Simulation summary

compound, space group, functional, average volume per atom [Å^3/atom], observed
Co₃PtNi₂, "C2/m, no. 12", PET-OMat-S (machine-learned potential), 12, -
BiIn3S6, P21/m, PET-OMat-S+D3(BJ) (machine-learned potential), 23, -
ordered Zn₀.₅Hg₀.₅Se₀.₁₂₅S₀.₁₂₅Te₀.₇₅, "Cm, no. 8", BEEF-vdW, 32, -
Fe₅Ga, "C2/m, no. 12", HSE, 13, -
Ca₄Pt₃Ag, "R3̄m, no. 166", r²SCAN, 22, -
Pd₂Pt₇AuAg, "Cm, no. 8", r²SCAN, 16, -
Bi₂SSe₂, "Pnma, no. 62", GGA-PBEsol, 26, -
LaCrF₆, "Fm3̄m, no. 225", MACE-MPA-0 (machine-learned potential), 20, -
InSe2, C2/m, HSE06+D3, 26, -
TiAgAl5, Cm, EAM (force field), 17, -
W₃OsS₄, "P1̄, no. 2", GGA-PBEsol, 16, -
Co₁₀NiPtAl₄, "Imm2, no. 44", GGA-PBEsol, 11, -
La₂PdNiCu, "P2₁/m, no. 11", r²SCAN, 22, -
Ba2Y2LiCuSe6, Pm, HSE, 27, -
Hg2AlIn7Sb8Te2, Pm, GGA-PBEsol, 34, -
LuCu₂Si₂, "I4/mmm, no. 139", GGA-PBEsol, 15, -
Sb₂Se₃, "P2₁/m, no. 11", PET-OMat-S (machine-learned potential), 31, Sb2Se3 (Pnma): volume 27.09 Å³/atom (diffraction)
SrZn2F6, P-31m, CAM-B3LYP, 14, -
Bi3SbO2S4, Cm, GGA-PBEsol, 22, -
AgCl, "P4₂/mnm, no. 136", PET-OMat-S (machine-learned potential), 29, AgCl (Fm-3m): volume 21.33 Å³/atom (diffraction)
CaMg3F8, Pm-3m, HSE, 11, -
Sc2Co3Sn2, Cm, HSE, 16, -
InTeS₂, "R3̄m, no. 166", GGA-PBEsol, 25, -
ordered Tl₂In₁.₅Ga₀.₅C₃, "Pm, no. 6", PET-MAD-S 1.6 (machine-learned potential), 18, -